When Cd1 S3 Se1 Zn3 in R3m is calculated with Stillinger-Weber (force field) (remark: without LO-TO splitting), the ω_max(Γ) is 449 cm⁻¹.
We ran PET-OMat-S (machine-learned potential) on W2ReO9 in Cmmm (remark: without LO-TO splitting) and found that its ω_max(Γ) is 972 cm⁻¹.
We ran SevenNet-l3i5 (machine-learned potential) on Mo1 N2 V1 in P3m1 (remark: without LO-TO splitting) and found that its ω_max(Γ) is 683 cm⁻¹.
We ran rev-vdW-DF2 on AsI3 in R-3 (at 4 GPa) (remark: without LO-TO splitting) and found that its ω_max(Γ) is 208 cm⁻¹. In experiments on AsI3 (R-3) at ambient pressure, the highest zone-centre phonon is 216 cm⁻¹ (solid-state vibrational spectra).
When Li2 S4 Sn1 Sr1 in I-42m (under 1 GPa) is calculated with DFT-PBEsol (remark: without LO-TO splitting), the ω_max(Γ) is 387 cm⁻¹.
When In2PAs in P-4m2 (+2% biaxial strain in the (100) plane, other dimensions held) is calculated with PET-OMat-S (machine-learned potential) (remark: without LO-TO splitting), the ω_max(Γ) is 268 cm⁻¹.
We ran MACE-MPA-0 (machine-learned potential) on Ge1 Hf1 O6 Si1 in P2 (remark: without LO-TO splitting) and found that its ω_max(Γ) is 997 cm⁻¹.
When zinc-blende GaSb in F-43m is calculated with DFT (LDA) (remark: without LO-TO splitting), the ω_max(Γ) is 230 cm⁻¹. As measured, GaSb (F-43m) has a highest zone-centre phonon of 226 cm⁻¹ (by Raman scattering, on a bulk sample).
We ran PET-OMAD-S (machine-learned potential) on As1 B2 In4 P3 Sb2 in Cm (remark: without LO-TO splitting) and found that its ω_max(Γ) is 762 cm⁻¹.
We ran DFT-r2SCAN on AlB2-type YB2 in P6/mmm (+2.4% equibiaxial strain in (0001)) (remark: without LO-TO splitting) and found that its ω_max(Γ) is 602 cm⁻¹.
When C7 Si1 in P-43m is calculated with DFT-PBEsol (remark: without LO-TO splitting), the ω_max(Γ) is 1224 cm⁻¹.
When Ga1 La2 O6 Sc1 in P4/mmm is calculated with MACE-MPA-0 (machine-learned potential) (remark: without LO-TO splitting), the ω_max(Γ) is 711 cm⁻¹.
We ran DFT-PBE on delta′-LiAl3 (under +6.75% shear between [001] and [110]) (remark: without LO-TO splitting) and found that its ω_max(Γ) is 404 cm⁻¹.
We ran MACE-MPA-0 (machine-learned potential) on Cr2 Mg1 S4 in Fd-3m (remark: without LO-TO splitting) and found that its ω_max(Γ) is 354 cm⁻¹.
When K1 Nb1 O6 Sr1 Ta1 in F-43m is calculated with MACE-MPA-0 (machine-learned potential) (remark: without LO-TO splitting), the ω_max(Γ) is 743 cm⁻¹.
We ran DFT-PBE on a 2D sheet of Fe1 Se1 (remark: doubtful; without LO-TO splitting) and found that its ω_max(Γ) is 328 cm⁻¹.
When Al1 La6 Mg1 in P4/mmm is calculated with PET-OMAD-S (machine-learned potential) (remark: without LO-TO splitting), the ω_max(Γ) is 177 cm⁻¹.
When W2ReS6O3 in Cmmm is calculated with PET-OMat-S (machine-learned potential) (remark: without LO-TO splitting), the ω_max(Γ) is 629 cm⁻¹.
When B4 N3 P1 in Pmm2 is calculated with PBE+D3(BJ) (remark: without LO-TO splitting), the ω_max(Γ) is 1531 cm⁻¹.
When a 2D sheet of I1 Tl1 is calculated with DFT-PBEsol (remark: without LO-TO splitting), the ω_max(Γ) is 89 cm⁻¹.
When Ag1 Ru3 in Pm-3m (keeping the Ru3Rh lattice) is calculated with PBE+D3(BJ) (remark: without LO-TO splitting), the ω_max(Γ) is 256 cm⁻¹.
We ran DFT (LDA) on C1 Si2 Sn3 in I-4m2 (remark: without LO-TO splitting) and found that its ω_max(Γ) is 470 cm⁻¹.
When Bi3 Sb1 in R3m (+1.5% equibiaxial strain in (0001)) is calculated with DFT-PBEsol (remark: without LO-TO splitting), the ω_max(Γ) is 124 cm⁻¹.
When Bi1 Cl1 Te1 in P63mc is calculated with PET-MAD-S 1.6+D3(BJ) (machine-learned potential) (remark: without LO-TO splitting), the ω_max(Γ) is 195 cm⁻¹.
We ran PET-MAD-S 1.6 (machine-learned potential) on zinc-blende AlP in F-43m (remark: without LO-TO splitting) and found that its ω_max(Γ) is 434 cm⁻¹. As measured, it has a zone-centre TO phonon of 54.6 meV (300 K).
We ran SevenNet-0 (machine-learned potential) on Ca1 O9 Sr2 Ti3 in Cmmm (remark: without LO-TO splitting) and found that its ω_max(Γ) is 783 cm⁻¹.
When B11 TiAg (uniaxially strained by +1.5% along [100]) is calculated with PET-MAD-S 1.6 (machine-learned potential) (remark: without LO-TO splitting), the ω_max(Γ) is 308 cm⁻¹.
We ran PET-OMAD-S+D3(BJ) (machine-learned potential) on InGa3SeS3 in P3m1 (remark: without LO-TO splitting) and found that its ω_max(Γ) is 343 cm⁻¹.
When ordered ZnS0.75Te0.25 in P3m1 is calculated with DFT-PBEsol (remark: without LO-TO splitting), the ω_max(Γ) is 334 cm⁻¹.
When LiInO2 in I41/amd (+2% uniaxial strain along [001], other dimensions held) is calculated with PET-OMAD-S (machine-learned potential) (remark: without LO-TO splitting), the ω_max(Γ) is 549 cm⁻¹.
When ordered Rb0.5K0.5Au in Fm-3m (under 3 GPa) is calculated with optB88-vdW (remark: without LO-TO splitting), the ω_max(Γ) is 126 cm⁻¹.
We ran SevenNet-l3i5 (machine-learned potential) on a 2D sheet of ordered W0.5Mo0.5Te2 (ε_biax = -2% in plane) (remark: without LO-TO splitting) and found that its ω_max(Γ) is 269 cm⁻¹.